First-principles data

TaNbN2 (Imm2); HSEsol; calculated min. direct gap 1.163 eV
Sn₂SiGeO₈ (Pmmm), +0.5% uniaxial deformation along [100]; r2SCAN meta-GGA; lattice parameter along the a axis 3.017 Å; b 6.387 Å; lattice parameter c 6.509 Å; volumetric mass density 6.171 g/cm3; average nearest-neighbour interatomic distance 1.902 Å; shortest Sn nearest-neighbour distance 1.967 Å
LiCaAgAl (F-43m); DFT (PBEsol); incompressibility 47 GPa
Na2Ni2B2O7 (Cc); r2SCAN meta-GGA; maximum local spin moment 1.880 Bohr magnetons
InCu3O2 (R-3m), +1.2% biaxial strain in the (0001) plane; CHGNet 0.3.0 (machine-learned potential); lowest q = 0 optical phonon frequency ν_opt (minus sign if imaginary) 57.67 cm-1
YZrNO₂ (Pmma); r2SCAN meta-GGA; formation enthalpy -2.76 eV/atom
PtNiTe₂ (R3m), +0.5% (0001) biaxial strain; PBE+D3(BJ); electronic density of states near the Fermi level (within about 0.2 eV) 0.521 states/eV per atom; mean magnitude of the group velocity on the Fermi surface 6.977 10⁵ m/s; strain-induced change in total energy 0.528 meV per atom; average in-plane stress (σ_xx + σ_yy)/2 (tensile > 0) 0.779 GPa
SnSi9 (R3m); PET-MAD-S 1.6 (machine-learned potential); cell volume per atom 21.5 Å3/atom
RbLiIBr (R3m); SevenNet-l3i5+D3(BJ) (machine-learned potential); formation enthalpy -1.68 eV/atom
GaAl₂B₂As₅ (Imm2), -3% uniaxial deformation along [100]; HSE06 hybrid DFT; calculated min. direct gap 1.035 eV
Cs2CuCrO4 (Cmc21); PBE+U; net magnetic moment μ 0.12 μ_B/atom
Mn₂CoNiGe₂ (P6̄m2), -0.5% (0001) biaxial strain; DFT (PBEsol); strain perpendicular to the (0001) plane 0.308 %
HfTiO₄ (hafnium titanate) (P4̄m2), same cell size and shape as HfZrO₄; PBE0; calculated min. direct gap 4.529 eV
LaB₃O₆ (lanthanum metaborate) (C2); DFT (PBE); lowest q = 0 optical phonon frequency ν_opt (minus sign if imaginary) 79.77 cm-1
InGa2N3 (P3m1), -1.2% uniaxial strain along [1-100]; GFN1-xTB (tight binding); strain-induced change in total energy 0.730 meV per atom; uniaxial normal stress (compression negative) -1.379 GPa
KCrS2 (R-3m), spins alternating (10-11) planes; DFT (PBE); calculated VBM–CBM gap 1.31 eV
Al₂PAs (R3m), +1.2% (0001) biaxial strain; DFT (PBEsol); strain-induced change in total energy 3.284 meV per atom; average in-plane stress (σ_xx + σ_yy)/2 (tensile > 0) 2.003 GPa
ScGe2NbO8 (I-4); DFT (PBEsol); cell volume per atom 10.0 Å3/atom
MnFeNi₆ (Fm3̄m), -0.75% (001) biaxial strain; MEAM (force field); cell volume per atom 11.2 Å3/atom
Cu3Au-type NbIr₃, under 7.5 GPa pressure; DFT (PBEsol); incompressibility 381 GPa
alpha-lithium gallate; DFT (PBEsol); cell volume per atom 8.9 Å3/atom; vs experiment: LiGaO2 (Pna21): volume = 10.75 Å³/atom (diffraction)
RbNiSn₃O₈ (Cm); r2SCAN meta-GGA; maximum local spin moment 1.050 Bohr magnetons
SrNiSi2O6 (C2/c), on the lattice of CaNiSi2O6; DFT (PBE) (remark: doubtful); conduction-band effective mass 2.64 m₀
PbAl₂ZrO₆ (P4/mmm); PBE0@PBE; calculated VBM–CBM gap 3.96 eV